- Hf5Ga2C3 [R-3m]: DFT (r2SCAN) bulk modulus B 161 GPa
- Al1 S1 [P6_3/mmc]: r²SCAN+D4 bulk modulus B 33 GPa
- YOsIr [Imma]: DFT (r2SCAN) bulk modulus B 217 GPa
- Al2SeS [R3m]: DFT (r2SCAN) bulk modulus B 23 GPa
- GdDy3Ni4 [Pm]: DFT (r2SCAN) bulk modulus B 80 GPa
- Ag2 As3 Sr3 [C2/c]: DFT (r2SCAN) bulk modulus B 48 GPa
- ordered Ca4YNi8Ge0.5Si1.5 [P2_1/c]: DFT (r2SCAN) bulk modulus B 105 GPa
- B4 C4 Ta4 V3 [Immm]: DFT-PBEsol bulk modulus B 321 GPa
- Sc4Hf3WN8 [R-3m]: DFT-PBEsol bulk modulus B 258 GPa
- Hf6 N8 Nb1 [Fm-3m]: DFT-PBEsol bulk modulus B 259 GPa
- Ba3 Li2 Lu2 Na1 O9 Y1 [C222_1]: r²SCAN+rVV10 bulk modulus B 100 GPa
- BaSr11Fe8O24 [Cm]: r²SCAN+U bulk modulus B 120 GPa
- La1 O6 Ta2 [C2/m]: DFT (r2SCAN) bulk modulus B 141 GPa
- H10 Mg1 Rb2 Si2 Zn2 [P-1]: DFT (r2SCAN) bulk modulus B 12 GPa
- Ba3BeO4 [R-3c]: r²SCAN+rVV10 bulk modulus B 80 GPa
- Al3 Cl1 S4 [C2]: DFT (r2SCAN) bulk modulus B 18 GPa
- C6 Ca1 [R-3m]: r²SCAN+rVV10 bulk modulus B 173 GPa [lab value: bulk modulus = 119 GPa (rhombohedral, 300 K, synchrotron x-ray diffraction in diamond-anvil cell)]
- Cs1 Sc6 Te8 [P-3]: DFT (r2SCAN) bulk modulus B 41 GPa
- Au4 C6 Zr9 [I4/mmm]: DFT (r2SCAN) bulk modulus B 186 GPa
- La1 Lu1 O3 [Cm]: DFT (r2SCAN) bulk modulus B 146 GPa
- Na1 Sr2 Zn8 Zr2 [R3m]: DFT-PBEsol bulk modulus B 37 GPa
- NiZn2 [Cmcm]: DFT (r2SCAN) bulk modulus B 146 GPa
- Mn1 O7 S1 Se1 [P-3]: r²SCAN+rVV10 bulk modulus B 37 GPa
- LaSiN2 [Cmce]: DFT (r2SCAN) bulk modulus B 136 GPa
- Sr2NCl [R-3m]: r²SCAN+rVV10 bulk modulus B 56 GPa
- Lu2 O3 [Ia-3]: DFT (r2SCAN) bulk modulus B 163 GPa [lab value: bulk modulus = 139 GPa (293 K)]
- N6 Re3 Sc1 [P6_322]: DFT (r2SCAN) bulk modulus B 221 GPa
- S1 Si1 Te1 [P-1]: r²SCAN+D4 bulk modulus B 13 GPa
- Nb7 Ni3 O20 [P-1]: DFT (r2SCAN) bulk modulus B 172 GPa
- Al2 Ba1 Ir2 [P4/nmm]: r²SCAN+rVV10 bulk modulus B 55 GPa
- In2 O4 Pt1 [P2_1/c]: r²SCAN+rVV10 bulk modulus B 168 GPa
- KNa7(C2O4)4 [P1]: r²SCAN+rVV10 bulk modulus B 40 GPa